According to RPBE, ScBN2 (I4_1/amd, tetragonal) (at 5 GPa) (remark: doubtful: it includes the strain energy of another functional's geometry) has an enthalpy with the P3m1 phase taken as zero of -87.95 meV/atom.

At the PET-OMat-S+D3(BJ) (machine-learned potential) level, Zr4S5Se3 (P3m1, trigonal) shows a formation energy from the elements of -1.5 eV/atom.

According to AM05, Zr4V4W3Re (C2/m, monoclinic) (+2% uniaxial strain along [100]) has an elastic strain energy of 3.314 meV/atom and a tension-positive uniaxial stress of 3.094 GPa.

Experimentally, GaN (P63mc) has a volume of 11.52 Å³/atom (diffraction). At the PBEsol level, gallium nitride shows an atomic volume of 12 Å^3/atom.

At the MACE-MPA-0 (machine-learned potential) level, In2TeS (Ima2, orthorhombic) (+2% uniaxial strain along [100]) (remark: doubtful: it relaxed to a cell whose proportions differ from the given one's by over 8%) shows an elastic strain energy of 1.847 meV/atom and a tension-positive uniaxial stress of 0.920 GPa.

In the lab, MnS (α, Fm-3m) shows an ordered moment of 5 μB (for Mn, low temperature, neutron diffraction). According to SCAN, manganese sulfide (P6_3/mmc, hexagonal) has a largest local spin magnetic moment μ_spin of 4.222 μ_B.

At the PBEsol level, HfMoN2 (Pnnm) (+1% uniaxial strain along [010]) shows an atomic volume of 11 Å^3/atom.

According to r²SCAN, Mg2CdZn3O6 (Cm, monoclinic) (-1.5% uniaxial strain along [001]) has an atomic volume of 12 Å^3/atom.

At the MACE-MPA-0 (machine-learned potential) level, lead indium tantalate (P4/mmm, tetragonal) (remark: without LO-TO splitting) shows a highest Γ-point phonon frequency of 738 cm-1.

At the PET-OMat-S (machine-learned potential) level, RuMo3Si8 (Cmmm, orthorhombic) shows an atomic volume of 15 Å^3/atom.

At the PBE level, TaNb3N4 (Pmm2, orthorhombic) shows an electron effective mass m* of 0.48 m_e.

According to PBEsol, Na2CdSnSe4 (I-42m, tetragonal) has a hole effective mass mh* harmonically averaged over directions of 0.633 m_e.

Experiment gives Cu (Fm-3m) a C11 of 168.7 GPa (fcc, 300 K, resonant ultrasound spectroscopy) and a C12 of 121 GPa (single crystal, 300 K). At the PBE level, Cu (Fm-3m) shows a DOS within ~0.2 eV of EF of 0.306 states/eV per atom, a mean Fermi velocity ⟨vF⟩ of 10.79 10⁵ m/s, a stiffness matrix element C11 of 179.1 GPa and a stiffness matrix element C12 of 124.2 GPa.

According to GW (G0W0@PBE), HfSnS4 (P-3m1, trigonal) (-0.8% biaxial strain in the (0001) plane) has a calculated electronic band gap of 1.8 eV.

According to PBE, Cs2LiInI6 (P4/mmm, tetragonal) (remark: doubtful: it includes the strain energy of another functional's geometry) has a formation energy from the elements of -1.1 eV/atom.

According to PBEsol+SOC, BaMnS3 (P63/mmc) (no spin) has a calculated electronic band gap of 0.0 eV.